DFT results

Hf3Pt2Se10 (space group C2/m)
functional: r²SCAN+D3(BJ)
volume: 24.1 Å³/atom

infinite-layer CaCuO2
functional: MACE-MPA-0 (machine-learned potential)
volume: 12.1 Å³/atom

Ba2CuAg3O4 (space group C2/m)
functional: PBEsol
volume: 17.6 Å³/atom

CaLa2Cu2O6 (space group I4/mmm)
functional: r2SCAN
volume: 12.7 Å³/atom

Ti2NbB4 (space group Immm)
functional: PBEsol
volume: 9.8 Å³/atom

In2BiSbO8 (space group Immm)
functional: PBEsol
volume: 12.9 Å³/atom

CuCdBi (space group F-43m)
functional: r2SCAN
volume: 22.6 Å³/atom

Co3CuNi4 (space group P2/m)
functional: SevenNet-l3i5 (machine-learned potential)
volume: 10.9 Å³/atom

khatyrkite (Al2Cu)
functional: PBEsol
volume: 14.5 Å³/atom
measured: volume 14.96 Å³/atom (diffraction)

Mg3S2Te (space group Cm)
functional: PET-MAD-S 1.6 (machine-learned potential)
volume: 26.0 Å³/atom

Ir3Co4 (space group P-1)
functional: PBEsol
volume: 11.9 Å³/atom

Rh2Co (space group P-3m1)
functional: PBEsol
volume: 12.6 Å³/atom

Rb2PdH2 (space group I4/mmm)
functional: LDA
volume: 21.2 Å³/atom

Sr2Au2Sb (space group P4/mbm)
functional: PET-MAD-S 1.6 (machine-learned potential)
volume: 27.8 Å³/atom

LaCo2Pt3 (space group Cmmm)
functional: PBEsol
volume: 16.7 Å³/atom

β-hafnium metal
functional: r2SCAN
volume: 22.1 Å³/atom
measured: Hf (P63/mmc): volume 22.35 Å³/atom (diffraction)

W2Co3CuNi2 (space group C2)
functional: EAM (force field)
volume: 12.7 Å³/atom

Cd2Sn2S3Te (space group P4mm)
functional: r2SCAN
volume: 24.9 Å³/atom

KAlSeTe (space group I2_12_12_1)
functional: r2SCAN
volume: 32.7 Å³/atom

BaTaRhO6 (space group P312)
functional: PET-OMat-S (machine-learned potential)
volume: 15.9 Å³/atom

strontium orthogermanate (Sr2GeO4) (space group P2_1/c)
functional: r2SCAN
volume: 15.0 Å³/atom

Sc5Ru4Ga (space group P4/mmm)
functional: r2SCAN
volume: 16.8 Å³/atom

Ir2ZnAl (space group P4/mmm)
functional: r2SCAN
volume: 13.4 Å³/atom

HoSI (space group Pmmn)
functional: HSE06+D3(BJ)
volume: 31.9 Å³/atom